With r2SCAN+rVV10, we obtain for cubic Cl6CuInRb2 in Fm-3m, no. 225 an In 5p PDOS per atom integrated over occupied states of 1.4, a Cl 3p PDOS per atom integrated over occupied states of 5.6 and an occupied Cl 3p band centre relative to the VBM of -3.60 eV.
With r2SCAN+rVV10, we obtain for 10H-PbI2 in P3m1 a formation energy relative to the convex hull of 0.0 meV per atom, a cohesion energy of 2.74 eV/atom, a calculated density of 6.02 g cm⁻³ and a formation energy with SOC of -0.645 eV/atom. When PbI2 (P-3m1) is measured, the cohesive energy is 139.7 kcal/mol and the formation enthalpy is -175.5 kJ/mol (standard enthalpy quoted from a thermochemical table). When PbI2 (hexagonal, layered, P-3m1) is measured, the density is 6.2 g/cm³.
Calculations on hexagonal Ba7Cl2H12 in P-6, no. 174 with r2SCAN yield an E(VB) − E(VB−1) of 0.00 eV.
Calculations on trigonal O9PuRb3U2 in P-3m1, no. 164 with r2SCAN yield a mean atomic volume of 16.3 Å^3/atom.
Calculations on monoclinic Au5La5Ni2 in C2/m, no. 12 with r2SCAN yield a mean atomic volume of 24.7 Å^3/atom.
Calculations on rhombohedral LaSr3Te8Y3 in R-3m, no. 166 with r2SCAN+rVV10 yield a bare plasma frequency ωpl of 2.92 eV, an rms electron group velocity at EF of 6.12 ×10⁵ m/s, a λ × ρ0 of 36.0 ×10⁻¹⁶ Ω m², a smallest intraband plasma frequency of 2.63 eV, a ħω_p (max) of 3.05 eV and a resistivity × MFP along the best axis of 34.0 ×10⁻¹⁶ Ω m².
Calculations on CaMgAg4In2 in R-3m with r2SCAN (remark: metallic, and in good metals electrons carry most of the heat) yield a Pugh ratio (K/G) of 3.86, a longitudinal speed of sound of 3.37 km/s, a transverse sound velocity of 1.48 km/s, a mean sound velocity vm of 1.67 km/s, a TD of 183 K and a minimum lattice contribution to the thermal conductivity of 0.47 W/m-K.
Calculations on TlIn2GaBr4 in P2/m with r2SCAN+rVV10 yield a calculated SOC-corrected minimum direct gap of 1.28 eV.